First-principles data

According to DFT (PBE), RuPdGeSi [P4mm, tetragonal] has a volume of 14.4 Å³ per atom. At the DFT (PBEsol) level, Hf3ZrO8 [I-42m] (+2% uniaxial strain along [001], other dimensions held) shows a hole mass (harmonic mean over directions) of 1.206 m_e, an energy relative to the unstrained cell of 3.789 meV/atom and a uniaxial stress, positive in tension of 5.902 GPa. At the r2SCAN meta-GGA level, NaGe5 [P-421m, tetragonal] shows a density of 5.177 g/cm³, a mean distance to the nearest neighbour of 2.541 Å, a lattice constant a of 5.618 Å, a lattice constant c of 7.848 Å and a mean distance from the Ge site to its first shell of neighbours of 2.698 Å. At the GFN1-xTB (tight binding) level, Ge2Si [I4/mmm] shows a density of states within about 0.2 eV of the Fermi level of 0.442 states/eV per atom, a mean Fermi velocity of 9.321 10⁵ m/s and an energy relative to the P3m1 structure of 500.3 meV/atom. At the DFT (PBE) level, MgS2 [R-3m] (started as R-3m) (remark: without LO-TO splitting) shows a top optical phonon of 495 cm⁻¹. According to DFT (PBE), CaMgCuS3 [P-6, hexagonal] (+2% strain applied along the [0001] axis) has a volume of 21.3 Å³ per atom. According to GW (G0W0@PBE), fluorite-type strontium fluoride has a calculated smallest direct gap of 10.10 eV. According to DFT (PBEsol), Mg2SSe [P-4m2] (+1.6% uniaxial strain along [001], other dimensions held) has a static permittivity of 7.1. At the DFT-LDA level, ordered Ge0.25Si0.75O2 [C2/m, monoclinic] shows a mean electron mass of 0.51 electron masses. At the DFT (PBE) level, SrAg2 [Imma, orthorhombic] (ε_biax = +3% in the (001) plane) shows a lattice constant a of 4.994 Å, a lattice constant b of 8.004 Å, a lattice constant c of 8.161 Å, a density of 6.177 g/cm³, a mean distance to the nearest neighbour of 3.022 Å and a shortest distance from Sr to its first shell of neighbours of 3.396 Å. Experiment gives SrAg2 (Imma) a = 4.817, b = 7.71, c = 8.263 Å (diffraction, on the paper's own axes). At the DFT-LDA level, Y6InGaN8 [C2/m, monoclinic] (+1.6% uniaxial deformation along [010], cell otherwise fixed) shows a mean distance to the nearest neighbour of 2.339 Å, a shortest distance from In to its first shell of neighbours of 2.311 Å and a longest distance from In to its first shell of neighbours of 2.360 Å. According to DFT (PBE), hcp hafnium has a lowest optical phonon at the zone centre (negative if imaginary) of 82.53 cm⁻¹.